Simulation summary

trirutile NiTa2O6 (100), 9.5 Å thick by PBEsol+DMFT => largest lasting moment of a d shell in the paramagnet 1.879 μB, largest instantaneous moment of a d shell 1.915 μB
VS2 (No. 64), free-standing 2D crystal, 1-layer by DFT-LDA (remark: doubtful) => work function 6.30 eV
TiTaRu2 (Cmmm), Nb substituting for Ti (site 2 of 2), 1 in 6 by SCAN+rVV10 => density of states within about 0.4 eV of the Fermi level 0.833 states/eV per atom
Ru4Ir4Co (No. 139), neutral iridium vacancy defect (VIr), relative to the pure elements, supercell of 27 atoms by r2SCAN meta-GGA => formation energy 2.07 eV
CaPb3O2Po2 (No. 74) by GGA-PBEsol => volume 26.3 Å³ per atom
La2Ni2Ga (C2/c), (010) surface, 11.0 Å film by GGA-PBEsol => surface energy 1.23 J/m²
delafossite AgAlO2 (No. 166), substitutional gallium impurity at the silver site (GaAg), on 1 of 7 sublattice sites by HSE06 hybrid DFT => theoretical widest gap near the Fermi level 1.859 eV, theoretical gap between filled and empty levels 1.859 eV; vs experiment: undoped AgAlO2 (3-layer polytype, R-3m): band gap = 3.2 eV (powder, diffuse reflectance)
Ra4TeSH4 (No. 65) by GGA-PBEsol => formation energy -0.94 eV per atom
wolframite-type ScTaO4, substitutional arsenic impurity at the oxygen site (AsO) (next to 2 Sc and 1 Ta), on 1 of 16 sublattice sites by r2SCAN+D3(BJ) (remark: doubtful: it includes the strain energy of another functional's geometry) => substitution energy 8.58 eV
Sc2Bi3SbTe9 (P1), neutral Bi vacancy (site 3 of 3), 30-atom cell, from the pure elements by r2SCAN+D3(BJ) => formation energy 2.46 eV
rhombohedral Bi2Te3 (No. 166), substitutional sodium impurity at the bismuth site (NaBi), on 1 of 14 sublattice sites by HSE06 hybrid DFT => theoretical widest gap near the Fermi level 0.881 eV; vs experiment: undoped Bi2Te3 (tellurobismuthite, R-3m): band gap = 0.15 eV
Ti8C5 (R-3m), Cl substituting for C (site 2 of 3), 1 in 10 by GGA-PBEsol => density of states within about 0.4 eV of the Fermi level 0.476 states/eV per atom
Y2Pd2In (100) (No. 127), 15.3 Å thick by r2SCAN+SOC => surface energy 1.41 J/m²
ThOs2 (No. 227), substitutional platinum impurity at the osmium site (PtOs), on 1 of 16 sublattice sites by HSE06 hybrid DFT => density of states within about 0.4 eV of the Fermi level 0.667 states/eV per atom
SrFeCoSi2 (No. 119) by PET-OMat-S (machine-learned potential) => volume 16.9 Å³ per atom
FePt3Ni3 (11-20) (No. 160), 5.3 Å thick by r2SCAN meta-GGA => density of states within about 0.2 eV of the Fermi level 0.731 states/eV per atom, spin polarisation near the Fermi level -45.14 %, largest spin moment on one atom 3.277 μB
In2AlN2As (Imm2) by GGA-PBEsol => density of states within about 0.4 eV of the Fermi level 0.046 states/eV per atom
TiVO4 (Pmc21), neutral V vacancy, 24-atom cell, from the pure elements by GGA-PBEsol => formation energy 6.36 eV
Co2AuS4 (No. 141), substitutional copper impurity at the gold site (CuAu), on 1 of 4 sublattice sites by r2SCAN+rVV10 => substitution energy -0.88 eV
Pt2Cu (001) (No. 63), 7.7 Å thick by HSE06 hybrid DFT (remark: doubtful: it includes the strain energy of another functional's geometry) => surface energy 1.96 J/m²
CsCrI3 (No. 60), substitutional selenium impurity at the iodine site (SeI) (site 1 of 2), on 1 of 24 sublattice sites by GAM => net spin moment of the cell 30.91 μB, largest spin moment on one atom 3.819 μB
Ta4Pt (No. 87), neutral platinum vacancy defect (VPt), in the tantalum-rich limit, using a cell of 25 atoms by HSE06 hybrid DFT (remark: doubtful: it includes the strain energy of another functional's geometry) => formation energy 2.48 eV
Pd2Sn (Pnma), Co substituting for Sn, 1 in 8 by r2SCAN meta-GGA => density of states within about 0.4 eV of the Fermi level 0.352 states/eV per atom, spin polarisation near the Fermi level -12.69 %, net spin moment of the cell 2.245 μB, largest spin moment on one atom 2.180 μB
LaOs2B2 (Fddd), P substituting for B, 1 in 12 by SCAN+rVV10 => density of states within about 0.4 eV of the Fermi level 0.344 states/eV per atom